[r2SCAN+rVV10] MgMoO4 [Cmcm]: heat of formation = -2.51 eV per atom; vs experiment: MgMoO4 (C2/m): formation enthalpy -341.2 kcal/mol (298 K, EMF)
[r2SCAN+SOC] monoclinic ordered CuInS1.5Te0.5 [C2, no. 5]: heat of formation = -0.56 eV per atom
[r²SCAN] rhombohedral ordered In0.2Al0.8P0.2As0.8 [R3m, no. 160]: heat of formation = -0.58 eV per atom
[PET-OMAD-S (machine-learned potential)] orthorhombic Ca2SnTe3 [Immm, no. 71]: heat of formation = -1.18 eV per atom
[HSE] RhCdAuZn3 [I4/mmm]: heat of formation = -0.30 eV per atom
[revTPSS] rhombohedral CaTiO3 (calcium titanate) [R-3, no. 148] (remark: doubtful: it includes the strain energy of another functional's geometry): heat of formation = -3.13 eV per atom; vs experiment: CaTiO3 (Pnma): formation enthalpy -1661 kJ/mol (298 K, Kubaschewski's thermochemical tables)
[MACE-MPA-0 (machine-learned potential)] tetragonal ordered Rb0.75K0.25NaS [I4mm, no. 107]: heat of formation = -1.07 eV per atom
[r²SCAN] orthorhombic ordered CaSn2Se2.5S0.5 [Cmmm, no. 65]: heat of formation = -1.05 eV per atom